DFT results

compound  symmetry  case  functional  remark  result  measured
TlGaAlP3  Imm2  -  PBE+D3  doubtful: it includes the strain energy of another functional's geometry  formation energy -0.28 eV per atom  -
Mn2STe  R-3m  +2.4% uniaxial strain along [0001]  PET-OMat-S (machine-learned potential)  -  cell volume per atom 19.4 A^3/atom  -
Pt5NiGe2Si2  Cm  -3% biaxial (001) strain at constant perpendicular cell length  PBEsol  -  total DOS at the Fermi energy 0.336 states/eV per atom  -
HfSe2  -  sheet, +1.6% uniaxial strain in its plane, at right angles to a shortest lattice vector  MACE-MPA-0 (machine-learned potential)  -  E_strained − E_unstrained 2.055 meV/atom; uniaxial stress as force per unit width (positive for tension) 0.975 N/m  -
delta-GaSe  P63mc  -  HSE06@PBE  -  calculated energy gap 1.55 eV  GaSe (P63mc): band gap 2.3 eV (film, 3 layers, 77 K, scanning tunnelling spectroscopy)
MgSnN2  P3m1  on the lattice of MgGeN2  PBE  -  shear modulus (VRH average) 48.24 GPa; modulus of elasticity (Hill average) 134.9 GPa; elastic constant C11 316.4 GPa; elastic constant C12 195.9 GPa; elastic constant C13 161.0 GPa  -
Pb2Se2VO8Cl  P21  -  PBEsol  -  electron effective mass m* 2.07 m0  -
ordered W0.75Mo0.25S2  -  2D slab, uniaxially strained in-plane by -2%, normal to a shortest lattice vector  PBE  -  CBM depth below vacuum 3.70 eV  -
GeHfO3  Pm-3m  -  LDA  -  calculated energy gap 1.49 eV  -
Cu2FeSnS4  Fmm2  +0.5% uniaxial strain parallel to [100]  PBEsol  -  maximum distance from Fe to its first-shell neighbors 2.246 Å; mean transverse strain ε_trans -0.168 %  -
KNaZn2F6  Fm-3m  +1.5% uniaxial strain parallel to [001]  PBE  -  calculated energy gap 3.37 eV  -
RuNbN2  P3m1  at 10 GPa  LDA  -  electronic DOS in a window of about ±0.4 eV centered on the Fermi energy 0.599 states/eV per atom  -
BiSbS3  C2  biaxial ε_∥ = +2.4%, (100) plane  PBE  -  electron effective mass m* 0.45 m0  -
CdSn3Cu2O6  P4mm  -2.25% biaxial strain in the (001) plane, other dimensions held  PBE+D3(BJ)  -  mean nearest-neighbour (NN) spacing 2.080 Å; minimum first-shell distance around Sn 2.193 Å; maximum distance from Sn to its first-shell neighbors 2.283 Å  -
RuPd2NiGe2  P-4m2  -  MACE-MPA-0 (machine-learned potential)  -  cell volume per atom 14.8 A^3/atom  -
La2InAl2Sb  Imm2  biaxial ε_∥ = -1%, (001) plane  PBEsol  -  E_strained − E_unstrained 1.885 meV/atom; average of the two in-plane principal stresses (tension taken as positive) -1.102 GPa  -
SnGe3Si2N8  Pm  +1.5% uniaxial strain parallel to [100]  PBE  -  unit cell dimension a 8.133 Å; b-axis length 3.099 Å; c-axis length 8.128 Å; calculated density 4.720 g cm⁻³; mean nearest-neighbour (NN) spacing 1.814 Å; minimum first-shell distance around N 1.754 Å  -
ordered Hf0.5Ti0.5Ni3  P-6m2  -  PBEsol  -  cell volume per atom 11.8 A^3/atom  -
ordered WS1.5Se0.5  -  2D slab, uniaxially strained in-plane by -1%, normal to a shortest lattice vector  optB88-vdW  doubtful  IP 5.52 eV  -
LiPt2Ge  Fm-3m  -  SevenNet-l3i5 (machine-learned potential)  doubtful: the cell is unstable against strain in DFT  elastic constant C11 80.39 GPa; elastic constant C12 151.8 GPa; elastic constant C44 52.88 GPa  -
SnHfO4  Cmmm  -  PBE  -  formation energy -2.59 eV per atom  -
Pb3ZnS2Se2  Cm  -  r2SCAN  -  hole effective mass (harmonic mean over directions) 0.643 m0  -
TiSn5N8  F-43m  -  PBEsol  -  electron effective mass m* 0.16 m0  -
Ge7S2Se5  C2/m  -  PET-MAD-S 1.6 (machine-learned potential)  -  lowest zone-center optical phonon frequency (negative if imaginary) -105.5 cm^-1  -
tetragonal BaC2  I4/mmm  -  rSCAN  -  calculated energy gap 1.90 eV  -
ferruccite (NaBF4)  Cmcm  -  PBE  -  calculated energy gap 7.76 eV  -
V2GaN MAX phase  -  +2% uniaxial strain parallel to [0001]  r²SCAN+rVV10  -  calculated energy gap 0.00 eV  -
SrLaCu10  P6/mmm  -  SevenNet-0 (machine-learned potential)  -  lowest zone-center optical phonon frequency (negative if imaginary) 57.37 cm^-1  -
Ta2W3CN4  I4/mmm  -  PBEsol  -  electronic DOS in a window of about ±0.2 eV centered on the Fermi energy 0.254 states/eV per atom  -
orthorhombic ZnSb  Pbca  -  r2SCAN  without LO-TO splitting  highest phonon wavenumber at q = 0 (without LO–TO splitting) 196 cm^-1  highest zone-centre phonon 195 cm⁻¹ (orthorhombic, single crystal, infrared reflectivity)
ordered Ge0.5Si0.5O2  Cmmm  -  HSE03  -  calculated min. direct gap 4.406 eV  -
BaMnSb2  I4/mmm  biaxial ε_∥ = +3%, (001) plane  PBEsol  -  cell volume per atom 29.6 A^3/atom  unstrained BaMnSb2 (I4/mmm): volume 31.22 Å³/atom (diffraction)